Calculations on AlB7N8 [P3m1, no. 156] with DFT (r2SCAN) yield a lowest optical phonon at the zone centre (negative if imaginary) of 135.2 cm⁻¹, a mean lattice thermal conductivity at 300 K of 250.6 W/(m K), a lattice thermal conductivity across the c axis at 300 K of 318.4 W/(m K), a lattice thermal conductivity along the c axis at 300 K of 115.0 W/(m K) and a mean lattice thermal conductivity at 300 K with a single isotope of each element of 336.4 W/(m K).
Calculations on NaH3N3C3O3Cl [R3m] (-0.75% biaxial strain in the (0001) plane) with DFT (r2SCAN) yield a theoretical smallest direct gap of 5.443 eV.
Calculations on SrMgCu2Si2 [P-3m1, no. 164] (using the SrMgPt2Si2 cell parameters) with DFT (r2SCAN) yield a mean distance to the nearest neighbour of 2.647 Å and a mean distance from the Cu site to its 7 nearest neighbours of 2.612 Å.
Calculations on Mg6SSe2Te3 [Pm, no. 6] (-2.4% equibiaxial strain in (100)) with DFT (LDA) yield a volume of 27.9 Å³/atom.
With PET-OMat-S (machine-learned potential), we obtain for Rb2VI3F [Immm] a volume of 35.7 Å³/atom.
With hybrid DFT (HSE06), we obtain for SiGeO4 [Pnc2, no. 30] a formation energy of -2.16 eV/atom.
With SOGGA, we obtain for TaCuAl [Imma, no. 74] a density of states within about 0.2 eV of the Fermi level of 0.516 states/eV per atom.
With DFT (LDA), we obtain for CrTi2SiC4 [P3m1, no. 156] a magnetic moment of 0.24 μB/atom.
With DFT (r2SCAN), we obtain for TiNi2As2 [P-3m1, no. 164] a formation energy of -0.55 eV/atom.
Calculations on InAl2GaTeSe3 [Cm, no. 8] with HSE06+D3(BJ) yield a formation energy of -0.61 eV/atom.
Calculations on ferroelectric lithium niobate (-1% equibiaxial strain in (0001)) with DFT (PBEsol) yield a volume of 10.4 Å³/atom. As measured, unstrained LiNbO3 (R3c) has a volume of 10.62 Å³/atom (300 K, diffraction).
With hybrid DFT (HSE06), we obtain for Li3Cl2At [Imm2, no. 44] (+1.2% equibiaxial strain in (001)) a theoretical band gap of 4.24 eV.
With DFT (r2SCAN), we obtain for W3Rh [Pm-3m, no. 221] a density of 17.67 g/cm³, a mean distance to the nearest neighbour of 2.791 Å, a lattice constant a of 3.947 Å and a mean distance from the Rh site to its 12 nearest neighbours of 2.791 Å.
Calculations on MoSnS4 [I-4] with PET-MAD-S 1.6+D3(BJ) (machine-learned potential) yield a volume of 27.5 Å³/atom.
With DFT (r2SCAN), we obtain for Na2HgSiS2Se2 [C2, no. 5] a density of 4.273 g/cm³, a mean distance to the nearest neighbour of 2.383 Å, a lattice constant a of 13.06 Å, a lattice constant b of 5.274 Å, a lattice constant c of 5.767 Å and a β of the conventional cell of 103.6 °.
Calculations on quaternary Heusler MnCoNiSn [F-43m, no. 216] with DFT (PBEsol) yield a lowest optical phonon at the zone centre (negative if imaginary) of 177.2 cm⁻¹.
With PET-MAD-S 1.6 (machine-learned potential), we obtain for WIn2AsO8 [Cmmm, no. 65] (remark: without LO-TO splitting) a highest zone-center phonon of 820 cm-1.
Calculations on LiSr2NTe [P4/mmm] with PBEsol on HSE06 bands + SOC yield an electron mobility at 300 K (mean over directions) of 135.4 cm²/(V s), an electron mobility at 300 K (in the basal plane) of 132.9 cm²/(V s), an electron mobility at 300 K (along c) of 140.5 cm²/(V s), a hole mobility at 300 K (mean over directions) of 20.82 cm²/(V s), a hole mobility at 300 K (in the basal plane) of 29.93 cm²/(V s) and a hole mobility at 300 K (along c) of 2.608 cm²/(V s).
Calculations on BaPdAs2 [Cmcm, no. 63] with DFT (LDA) yield a density of states within about 0.2 eV of the Fermi level of 0.363 states/eV per atom.
With SevenNet-0 (machine-learned potential), we obtain for Sc2ZnGeO6 [R3, no. 146] (remark: without LO-TO splitting) a highest zone-center phonon of 636 cm-1.
With GFN1-xTB (tight binding), we obtain for SiGe7 [P-4m2, no. 115] a lowest optical phonon at the zone centre (negative if imaginary) of 54.21 cm⁻¹.
With PBEsol+D3(BJ), we obtain for CdZn3Se4 [Pm, no. 6] a theoretical smallest direct gap of 1.181 eV. When CdZn3Se4 (alloy, F-43m) is measured, the band gap is 2.46 eV (film, 15 K, photoluminescence).
Calculations on MgTaRh2 [I4/mmm] with OFR2 yield a volume of 15.0 Å³/atom.
Calculations on Mg2Cd2HgTe5 [Imm2] (-0.8% biaxial strain in the (100) plane) with DFT (PBEsol) yield a lowest optical phonon at the zone centre (negative if imaginary) of 21.99 cm⁻¹.